Task: estimate the rev-vdW-DF2 result for MgZrPdGa (space group F-43m, cubic).
Answer: volume per atom 18 Å3/atom

Q: What does optPBE-vdW give for Ba2Ag6SnPb (space group Amm2, orthorhombic)?
A: The volume per atom is 27 Å3/atom.

Q: What does CHGNet 0.3.0+D3(BJ) (machine-learned potential) give for As2SSe2 (space group R-3m, rhombohedral)?
A: The volume per atom is 21 Å3/atom.

Task: estimate the DFT (r2SCAN) result for MgLa2 (space group Cmcm).
Answer: volume per atom 34 Å3/atom

Task: estimate the r2SCAN+D3(BJ) result for Cs3RbTe2 (space group P-4m2, tetragonal) (+1.5% biaxial strain in the (001) plane).
Answer: volume per atom 58 Å3/atom

Experiment gives WSe2 (P63/mmc) a volume of 20.15 Å³/atom (diffraction).
Task: estimate the r2SCAN+rVV10 result for 2H-WSe2 (space group P63/mmc).
Answer: volume per atom 21 Å3/atom

Task: estimate the HSE06+D3(BJ) result for ZrSnPt3Se10 (space group P3m1) (at 6 GPa).
Answer: volume per atom 19 Å3/atom

Q: What does vdW-DF2 give for TaAl (space group P6_3/mmc, hexagonal)?
A: The volume per atom is 18 Å3/atom.

Task: estimate the DFT (PBEsol) result for LiAuH2 (space group R-3m).
Answer: volume per atom 10 Å3/atom

Q: What does DFT (r2SCAN) give for IrInO4 (space group P2_1/c, monoclinic)?
A: The volume per atom is 12 Å3/atom.

When Cu2O (Pn-3m) is measured, the volume is 12.96 Å³/atom (diffraction).
Task: estimate the vdW-DF3-opt2 result for cuprous oxide (space group Pn-3m, cubic).
Answer: volume per atom 13 Å3/atom

Q: What does DFT (r2SCAN) give for Ca4InGa5Si2 (space group Imm2, orthorhombic)?
A: The volume per atom is 23 Å3/atom.